Computed values

| crystal | space group | system | functional | remark | result | experimental value |
|---|---|---|---|---|---|---|
| Ga1 In1 Mg1 S2 Te2 | P1, no. 1 | - | DFT-PBEsol | - | cell volume per atom 27.8 Å³ per atom | - |
| Ta4RhAu3 | I4/mmm | - | DFT-PBEsol | - | longitudinal wave velocity of the polycrystalline aggregate 4.474 km/s; polycrystalline transverse sound velocity 2.317 km/s; θD^el 303.6 K | - |
| Co2ZnSi2 | P4/mbm | - | DFT-PBEsol | - | enthalpy of formation -0.38 eV atom⁻¹ | - |
| Ga1 In3 N5 Y1 | R3m, no. 160 | - | DFT (r2SCAN) | without LO-TO splitting | highest-frequency Γ mode without LO–TO splitting 669 cm⁻¹ | - |
| Si5C | P3m1 | at 6 GPa | hybrid DFT (HSE06) | - | electronic DOS in a window of about ±0.2 eV centered on the Fermi energy 0.042 states/eV per atom | - |
| Ag1 Cl6 Cs1 Sn1 | P312, no. 149 | +2.25% [11-20]/[1-100] shear strain | DFT-PBEsol | - | wavenumber of the lowest-lying optical phonon at the Brillouin zone centre (negative if imaginary) 21.16 cm⁻¹; average ε∞ 2.861; long-wavelength index of refraction (isotropic average) 1.692 | - |
| Ag1 Au1 Rb2 Se2 | C2/m, no. 12 | - | MS2 | - | computed lowest direct bandgap 1.780 eV | - |
| Bi1 F1 Te1 | P6_3mc, no. 186 | (0001)-plane biaxial strain: +2%, cell clamped out of plane | AM05 | - | computed lowest direct bandgap 1.364 eV | - |
| Ca1 F2 S1 Sr1 | I4mm, no. 107 | periodic 1/1 multilayer | MGGAC | doubtful | harmonic mean of the directional hole effective masses 1.072 m0 | - |
| Hf1 Pd1 Zn2 | F-43m, no. 216 | - | hybrid DFT (HSE06) | - | enthalpy of formation -0.48 eV atom⁻¹ | - |
| As2 Ga3 N1 | I-4m2, no. 119 | +1% equibiaxial strain in (001) | hybrid DFT (HSE06) | - | computed band-gap energy 0.34 eV | - |
| ReRh2 | Cmcm | - | hybrid DFT (HSE06) | - | computed band-gap energy 0.00 eV | - |
| Cu1 Hf1 Nb1 Ta1 | F-43m, no. 216 | - | OFR2 | - | enthalpy of formation 0.10 eV atom⁻¹ | - |
| InGaAlVAs4 | Pm | - | DFT (r2SCAN) | - | wavenumber of the lowest-lying optical phonon at the Brillouin zone centre (negative if imaginary) 45.77 cm⁻¹ | - |
| Cd1 Li2 S4 Sn1 | I-42m, no. 121 | -3% equibiaxial strain in (001) | r²SCAN+D3(BJ) | - | computed band-gap energy 2.45 eV | unstrained Cd1 Li2 S4 Sn1 (Pmn21): band gap = 3.26 eV (powder, diffuse reflectance) |
| Al5 As2 P3 | I-4m2, no. 119 | - | TASK | - | CBM effective mass 0.38 m0 | - |